DFT results

crystal  symmetry  case  functional  volume per atom [Å³/atom]  experiment
Ag1 Al2 Pd6  No. 69  -  PET-OMat-S (machine-learned potential)  15.2  -
Nb5Pt3  P-4m2  -  PET-MAD-S 1.6 (machine-learned potential)  16.9  -
Be1 Hg1 Se4 Zn2  No. 160  +3% uniaxial deformation along [0001]  PET-OMat-S+D3(BJ) (machine-learned potential)  22.9  -
Cu2 Ta1 V3  No. 6  -  DFT-r2SCAN  13.6  -
ordered PbZn2S0.5Se2.5  No. 156  -  SOGGA11  28.3  -
Co1 Rh8  No. 139  under 4 GPa  DFT-PBEsol  13.0  -
K3Ag2AuAs2  C2/m  -1.2% biaxial strain in the (001) plane  DFT-r2SCAN  27.1  -
ordered AlP0.8Sb0.2  No. 160  -  DFT-HSE06  22.1  -
L12 Pt3Sn  No. 221  -1% uniaxial deformation along [111]  vdW-DF-cx  16.3  unstrained Pt3Sn (Pm-3m): volume 16.00 Å³/atom (diffraction)
Bi1 Cs1 H1 In1  No. 156  biaxial ε_∥ = +2%, (0001) plane  DFT-HSE06  34.6  -
V5Ge  Cmmm  +1.5% biaxial strain in the (100) plane  PET-OMat-S (machine-learned potential)  13.7  -
SrSbAsO6  P312  -  SevenNet-l3i5 (machine-learned potential)  14.0  -